First-principles data

Lu$_2$MoO$_6$ (C2/c) by HSE → computed direct band gap 3.46 eV, theoretical density 8.14 g/cc, signed distance to the hull of all other phases (positive above) 19 meV/atom
ordered Hg$_{0.25}$Zn$_{0.75}$Se (P$\bar{4}$3m), carriers: holes, per-atom: 0.1 by GGA-PBEsol → superconducting T$_c$ at 0.1 holes/atom 0.0 K, superconducting critical temperature T$_c$ at a hole doping of 0.1 per atom (anisotropic theory) 0.0 K, electron-phonon coupling strength at a hole concentration of 0.1 per atom 0.24, ω$_{log}$ at 0.1 holes/atom 8.9 meV
SrLaTa2O3N3 (P1), (100) surface by r²SCAN → surface energy 1.43 J m-2
ordered Sc$_{0.25}$Al$_{0.75}$N (Cm) by Meep, on r2SCAN with the gap of HSE06 → flat-lens zone efficiency η under 365 nm illumination 75.8 %
β-gallium oxide by r2SCAN, at 300 K with vibrations → r2SCAN volume at room temperature including vibrational effects 10.60 Å3/atom [measured: volume 10.44 Å³/atom (273 K, diffraction)]
Cu$_2$HgSiTe$_3$S (Cm) by r²SCAN → formation energy from the elements -0.21 eV per atom
Li$_6$MgSn$_2$ (Pnnm) by r²SCAN → average volume per atom 17.9 Å3/atom
Zr$_5$Te$_6$ (P$\bar{3}$m1), (20$\bar{2}$1) facet by GGA-PBEsol → surface energy 0.88 J m-2
tin disulfide (Fd$\bar{3}$m), (311) facet by r2SCAN+rVV10 → surface energy 0.56 J m-2
Bi$_3$Sb (R3m) by vdW-DF-cx → total magnetic moment per atom 0.00 μB/atom
GaTaO4 (I41md), no spin by r²SCAN → theoretical density 8.03 g/cc, cohesive energy per atom 6.34 eV per atom
NaGdTi2O6 (Pmn21) by r²SCAN (remark: the magnetic order is undecided) → highest magnetic moment on any atom 6.87 μ_B, spontaneous magnetization 0.73 T, energy change from FM to the most stable non-FM ordering 0.0 meV per magnetic atom
Ho$_3$SnN (Pm$\bar{3}$m), wavelength: 633, thickness: 10 by GGA-PBEsol → colour coordinate a* 0.00, yellowness (b*) -1, chroma C* 1, flat-surface solar absorptance 49 %, visible light transmittance of a film 10 nm thick 31 %, spectral bandwidth of optical hyperbolicity 0.00 eV
NiAuBi$_2$ (P$\bar{3}$m1) by r²SCAN → total magnetic moment per atom 0.00 μB/atom
Cs$_2$In$_7$Sb (P$\bar{4}$m2), (103) facet by r²SCAN → surface energy 0.41 J m-2
MgScAlO$_4$ (P2/m) by r²SCAN → average volume per atom 10.7 Å3/atom